{"formula": "Y3Ni4Zn2", "sg": "C2/m", "case": "on the lattice of Sc3Ni4Zn2", "xc": "mBEEF", "density of states within about 0.2 eV of the Fermi level [states/eV per atom]": 0.463}
{"formula": "Cs2TlRhCl6", "sg": "Fm-3m", "xc": "r²SCAN", "Poisson's ratio (Hill average)": 0.296, "longitudinal speed of sound in a polycrystal [km/s]": 2.992, "transverse speed of sound in a polycrystal [km/s]": 1.610, "elastic Debye temperature [K]": 171.5}
{"formula": "Si3Ge7", "sg": "I-4m2", "case": "+0.8% uniaxial strain parallel to [100]", "xc": "GFN1-xTB (tight binding)", "volume [Å³/atom]": 24}
{"formula": "POI3", "sg": "Pmn21", "case": "+1% uniaxial strain parallel to [001]", "xc": "PBEsol+D3", "remark": "doubtful: it relaxed to a cell whose proportions differ from the given one's by over 8%", "uniaxial stress, positive in tension [GPa]": 0.098}
{"formula": "C12H8AgN5S3", "sg": "C2", "xc": "HSE06+D3(BJ)", "remark": "doubtful", "calculated band gap [eV]": 0.2}
{"formula": "Zr3TiO8", "sg": "I-42m", "case": "+1.6% biaxial strain in (001), no Poisson relaxation", "xc": "r²SCAN", "remark": "doubtful", "hole mass (harmonic mean over directions) [m_e]": 1.802}
{"formula": "NbSnSe4", "sg": "C2/m", "xc": "r2SCAN+D3(BJ)", "density [g/cm³]": 5.903, "mean distance to the nearest neighbour [Å]": 2.623, "lattice constant a [Å]": 13.76, "lattice constant b [Å]": 3.664, "lattice constant c [Å]": 6.726, "β of the conventional cell [°]": 119.0}
{"formula": "Sn4H8N2S2", "sg": "C2/c", "case": "-2% isotropic strain within the (001) plane", "xc": "DSH", "calculated smallest direct gap [eV]": 3.556}
{"formula": "Ti5Co6Ni", "sg": "Immm", "case": "at a pressure of 1.5 GPa", "xc": "GGA-PBEsol", "density of states within about 0.4 eV of the Fermi level [states/eV per atom]": 0.802}
{"formula": "Y2AlSi", "sg": "Amm2", "xc": "MACE-MPA-0 (machine-learned potential)", "energy of formation [eV/atom]": -0.7}
{"formula": "TeBiCl", "sg": "P3m1", "xc": "LDA", "calculated band gap [eV]": 1.2, "experimental value": "TeBiCl (polar hexagonal layered, P63mc): band gap 0.7 eV (optical spectroscopy)"}
{"formula": "β-Si3N4", "sg": "P63/m", "case": "-2.4% uniaxial strain parallel to [0001]", "xc": "GGA-PBEsol", "energy relative to the unstrained cell [meV/atom]": 10.02, "uniaxial stress, positive in tension [GPa]": -12.67}
{"formula": "ZnSbSe2I", "sg": "C2/m", "xc": "HSE", "energy of formation [eV/atom]": -0.5}
{"formula": "Nb2Mn3Al", "sg": "P4/mmm", "xc": "r²SCAN", "volume [Å³/atom]": 15}
{"formula": "Ag4SnSb", "sg": "P4mm", "xc": "SevenNet-l3i5 (machine-learned potential)", "remark": "without LO-TO splitting", "top optical phonon [cm-1]": 120}
{"formula": "CaMg2CdTe3Se", "sg": "P1", "xc": "GGA-PBEsol", "calculated band gap [eV]": 0.6}